Simulation summary

When Y3Rh2Sn3 [Cmcm] is calculated with r2SCAN, the volume per atom is 23.1 Å³ per atom.

When terbium orthoniobate [C2/c] is calculated with r2SCAN, the volume per atom is 12.4 Å³ per atom. Experimentally, TbNbO4 (C2/c) has a volume of 12.99 Å³/atom (296 K, diffraction).

When Fe₄Pd₅Pt₄ [I4/m] is calculated with r2SCAN, the volume per atom is 14.4 Å³ per atom.

When Cs₃AuH₄ [Imm2] is calculated with r2SCAN+rVV10, the volume per atom is 23.7 Å³ per atom.